At the HSE06 level, cubic lithium thallium lutetium fluoride LiTl₂LuF₆ in Fm-3m, No. 225 shows an average volume per atom of 15.8 Å^3/atom.
At the r2SCAN level, ThCr2Si2-type LaCo2P2 in I4/mmm shows a calculated density of 6.64 g/cm³, an energy relative to competing phases of -8 meV/atom, a cohesive energy of 5.04 eV/atom and a density of states at the Fermi level of 0.49 per eV per atom.
At the r2SCAN level, TaV2B4P in P-6m2 shows an elastic shear modulus of 220 GPa and an E of 519 GPa.
At the r2SCAN level, Sc2GaAl in Cmcm (remark: the magnetic order is undecided) shows a largest atomic magnetic moment of 0.11 Bohr magnetons, a net magnetization of 0.06 T, an absolute spin polarisation at the Fermi level of 25 % and an energy of the lowest non-ferromagnetic order relative to the ferromagnetic state of 3.8 meV per magnetic atom.
According to r2SCAN+U, FeHfF6 in Immm has an average volume per atom of 16.8 Å^3/atom.
At the HSE06 level, hexagonal potassium barium bismuth antimonide K₃Ba₃Bi₂Sb in P-62m, No. 189 shows a theoretical band gap of 0.91 eV.
At the r2SCAN level, orthorhombic Gd-Mg-Cu compound GdMg₅Cu₂ in Immm, No. 71 shows an average volume per atom of 20.8 Å^3/atom.
According to r2SCAN+rVV10, orthorhombic cadmium zinc chloride CdZnCl₄ in Pmn2₁, No. 31 has a ΔE_f of -1.37 eV/atom.
At the r2SCAN level, orthorhombic cesium lutetium bismuth fluoride CsLuBiF₇ in Imma, No. 74 shows an average volume per atom of 17.5 Å^3/atom.
According to HSE06, monoclinic silver nickel fluoride AgNiF₄ in P2₁/c, No. 14 has a theoretical smallest direct band-gap energy E_g,dir of 2.45 eV and a calculated density of 5.26 g/cm³.
According to r2SCAN, hexagonal yttrium palladium silicide YPdSi in P-6m2, No. 187 has a calculated density of 6.39 g/cm³, an energy relative to competing phases of 46 meV/atom, a cohesive energy of 5.30 eV/atom and a density of states at the Fermi level of 0.48 per eV per atom.
At the r2SCAN+rVV10 level, rhombohedral rubidium chromium sulfide RbCrS₂ in R-3m, No. 166 shows an average volume per atom of 21.3 Å^3/atom.
At the HSE06 level, rhombohedral lithium calcium hydride LiCaH₃ in R-3c, No. 167 shows a theoretical band gap of 3.49 eV.
According to r2SCAN, cubic manganese cobalt iridium silicide MnCoIrSi in F-43m, No. 216 has a calculated density of 11.23 g/cm³, an energy relative to competing phases of -11 meV/atom, a cohesive energy of 5.50 eV/atom and a density of states at the Fermi level of 0.22 per eV per atom.
According to r2SCAN, KSiB2 in I4/mmm has a calculated density of 2.02 g/cm³ and a cohesive energy of 4.52 eV/atom.
According to r2SCAN+rVV10, tetragonal cesium mercury chloride CsHg₄Cl₅ in I4mm, No. 107 has a ΔE_f of -0.98 eV/atom.
According to an independent-particle absorption spectrum (r2SCAN+rVV10, shifted to HSE06's gap), monoclinic zinc indium sulfide ZnIn₂S₄ in Pc, No. 7 (gap: HSE06, wavelength: 589, thickness: 500) has a theoretical absorption onset offset E_onset − E_g of 0.07 eV, a real refractive index (589 nm) of 2.49 and a birefringence (λ = 589 nm) of 0.032. Measurements on ZnIn2S4 (R3m) find a refractive index of 2.5 (single crystal, at 480 nm, interference fringes at 10 micrometre wavelength).
At the r2SCAN+D4 level, AsClF4 in Cmcm shows a ΔE_f of -1.92 eV/atom.
At the r2SCAN level, trigonal As in P-3m1, No. 164 shows an average volume per atom of 27.4 Å^3/atom. As measured, As (R-3m) has a volume of 21.53 Å³/atom (diffraction).
At the r2SCAN level, wurtzite-stannite Ag₂HgSe₄Sn shows a net magnetization of 0.00 μB/atom.
At the r2SCAN+U level, monoclinic F₂OV in Cc, No. 9 (remark: the magnetic order is undecided) shows a net magnetization of 0.25 μB/atom.
At the r2SCAN level, Cs2AgBiI6 in I4/m shows an average volume per atom of 44.3 Å^3/atom.
At the r2SCAN level, trigonal C₆S₂Y₃ in P-3m1, No. 164 shows an average volume per atom of 14.5 Å^3/atom.
According to HSE06, orthorhombic Al₂ClF₅ in Cmcm, No. 63 has a theoretical smallest direct band-gap energy E_g,dir of 5.40 eV.